hybrid DFT (HSE06) predicts that AgAlSi2P4 [I-42m, No. 121] has a calculated least direct gap of 1.41 eV.
r²SCAN+rVV10 predicts that La2MoO6 [Ccce, No. 68] has a mean voltage with Li down to 0.05 V of 1.29 V, a capacity for Li down to 0.05 V of 342 mAh/g and a change of volume with Li down to 0.05 V of 26 %.
DFT (r2SCAN) predicts that NaCl-type holmium monoselenide has a volume of 23.1 Å³ per atom. Experiment gives it a volume of 22.91 Å³/atom (diffraction).
DFT (PBE) gives Ba2Cr2V3O9 [P4/mmm] a formation energy of -2.31 eV per atom.
DFT (PBE) predicts that Y6NiTe2 [P-62m, No. 189] has a density of 5.84 g/cm³, an energy above competing phases of 7 meV/atom, a cohesive energy of 4.58 eV/atom and a states at Fermi level of 1.26 per eV per atom.
r²SCAN+U gives orthorhombic YbCoO3 a density of 9.21 g/cm³ and an energy above competing phases of 26 meV/atom.
rev-vdW-DF2 predicts that RbI2Cl [P4/mmm, No. 123] has a density of 3.38 g/cm³ and an energy above competing phases of 82 meV/atom.
r²SCAN+rVV10 predicts that CsRhP [P4/nmm, No. 129] (non-spin-polarized) has a formation energy of -0.73 eV per atom.
DFT (PBE) predicts that MoBe2C2 [P-3m1, No. 164] has a net magnetic moment of 0.00 μB per atom.
DFT (r2SCAN) predicts that Th2SbTe [R-3m] has a shear modulus of 26 GPa and a Young's modulus of 71 GPa.
DFT (r2SCAN) predicts that Fe6N [C2/m] has a largest atomic moment of 2.66 μB, a magnetisation of 2.42 T, a size of the spin polarisation at Fermi level of 9 % and a lead of parallel spins over the best other order of 74 meV per magnetic atom.
DFT (r2SCAN) gives NaSrP [P-62m, No. 189] a volume of 25.4 Å³ per atom.
r²SCAN+D4 gives SbSF [P21] a density of 4.55 g/cm³.
DFT (PBEsol) predicts that CsMn2Sb2 [I4/mmm] has a formation energy of -0.04 eV per atom.
hybrid DFT (HSE06) gives ferroelectric lithium metatantalate [R3c, No. 161] a calculated band gap of 5.38 eV. In the lab, it shows a band gap of 4.7 eV.
r²SCAN+U predicts that MgNiF6 [R-3] has a calculated least direct gap of 2.48 eV.
DFT (PBE) gives Cr2O4F [C2/c, No. 15] a formation energy of -1.99 eV per atom.
DFT (r2SCAN) predicts that CaRuGeH [P4/nmm] has a formation energy of -0.52 eV per atom.
DFT (r2SCAN) predicts that Ba3Cu2Mn4S8 [C2/m, No. 12] has a density of 4.25 g/cm³, an energy above competing phases of 65 meV/atom and a cohesive energy of 4.35 eV/atom.
DFT (r2SCAN) gives Cs3AgTeSe [R3c, No. 161] a net magnetic moment of 0.00 μB per atom.
DFT (PBE) gives TbBS3 [Pna21, No. 33] a density of 4.53 g/cm³ and an energy above competing phases of 38 meV/atom.
DFT (r2SCAN) predicts that CaMnTeO6 [P312, No. 149] has a volume of 12.4 Å³ per atom.
DFT (PBE) gives potassium fluoborate [I41/a, No. 88] a formation energy of -3.01 eV per atom. Experiment gives KBF4 (Pnma) a formation enthalpy of -1881.5 kJ/mol (298 K).
DFT (r2SCAN) gives LaOs2Si2 [I4/mmm] a volume of 18.0 Å³ per atom.
hybrid DFT (HSE06) gives hexagonal pearl ash a net magnetic moment of 0.00 μB per atom.
DFT (r2SCAN) gives RbAuO(O2) [C2/c, No. 15] a density of 5.36 g/cm³, an energy above competing phases of 87 meV/atom and a cohesive energy of 3.17 eV/atom.
hybrid DFT (HSE06) predicts that CsAgCl2 [Cmcm, No. 63] has a calculated least direct gap of 4.25 eV.
DFT (r2SCAN) gives Co3O4 [Fd-3m] a formation energy of -1.36 eV per atom. Experimentally, Co3O4 (Fd-3m) has a formation enthalpy of -900 kJ/mol (298 K).
DFT (PBE) predicts that Rh2IrSi2 [P-3m1] (no spin) has a density of 10.60 g/cm³, a cohesive energy of 6.32 eV/atom and a states at Fermi level of 0.25 per eV per atom.
DFT (r2SCAN) gives CaEu3N2Br2 [Cm] a density of 6.44 g/cm³, an energy above competing phases of 13 meV/atom, a cohesive energy of 4.22 eV/atom and a states at Fermi level of 0.33 per eV per atom.
r²SCAN+U+rVV10 gives ScTi5Cl12 [P1, No. 1] a volume of 22.7 Å³ per atom.
DFT (r2SCAN) predicts that In2PaF7 [C2/c] has a density of 5.85 g/cm³, an energy above competing phases of 23 meV/atom and a cohesive energy of 4.92 eV/atom.